orthorhombic SrS$_3$ in No. 41 (-1.2% biaxial strain parallel to (001)) was studied in r2SCAN meta-GGA, where its V/N equals 24.9 Å^3/atom. Within r2SCAN+rVV10, rhombohedral Pd$_2$NiSb$_4$ in No. 166 is found to have a V/N of 20.8 Å^3/atom. Within PET-OMat-S (machine-learned potential), monoclinic La$_8$Sb$_3$As$_2$S$_3$ in No. 12 (+0.5% axial strain in the [001] direction) is found to have a V/N of 30.3 Å^3/atom. Within DFT (PBEsol), tetragonal Pt$_2$Li$_3$ in No. 139 is found to have a V/N of 14.2 Å^3/atom. Within r2SCAN meta-GGA, tetragonal LaNiRuIn$_2$ in No. 129 is found to have a V/N of 21.4 Å^3/atom. Within DFT (PBEsol), cubic YCr$_4$Cu$_3$O$_{12}$ in No. 204 is found to have a V/N of 9.3 Å^3/atom. Within DFT (PBEsol), monoclinic H$_6$InGaN$_2$F$_6$ in No. 8 (+1% biaxial strain parallel to (001)) is found to have a V/N of 10.0 Å^3/atom. As measured, SiC (R3m) has a volume of 10.33 Å³/atom (diffraction). trigonal SiC in No. 156 was studied in MEAM (force field), where its V/N equals 10.4 Å^3/atom. SbS2 in C2/m (-3% biaxial strain in the (001) plane) was studied in r2SCAN+D3(BJ), where its V/N equals 23.3 Å^3/atom. When VPt3 (Pm-3m) is measured, the volume is 14.59 Å³/atom (diffraction). Within vdW-DF-cx, hexagonal VPt$_3$ in No. 194 is found to have a V/N of 14.5 Å^3/atom. tetragonal Cs$_2$NiF$_4$ in No. 139 was studied in HSEsol, where its V/N equals 17.9 Å^3/atom. cubic LiMg$_2$La in No. 225 was studied in DFT (PBEsol), where its V/N equals 25.6 Å^3/atom. Experiment gives LuNi2 (Fd-3m) a volume of 14.81 Å³/atom (diffraction). Within DFT (PBEsol), LuNi$_2$ Laves phase is found to have a V/N of 14.1 Å^3/atom. As measured, C6H18Cl4P2Si (P21/c) at ambient pressure has a volume of 11.17 Å³/atom (120 K, diffraction). monoclinic C$_6$H$_{18}$Cl$_4$P$_2$Si in No. 14 (under an applied pressure of 1 GPa) was studied in PET-OMAD-S+D3(BJ) (machine-learned potential), where its V/N equals 9.7 Å^3/atom. Hf2ZrSn2Se10 in P-3m1 was studied in r2SCAN+D3(BJ), where its V/N equals 25.7 Å^3/atom. Within rVV10, tetragonal Fe$_2$CoGe in No. 123 is found to have a V/N of 12.0 Å^3/atom.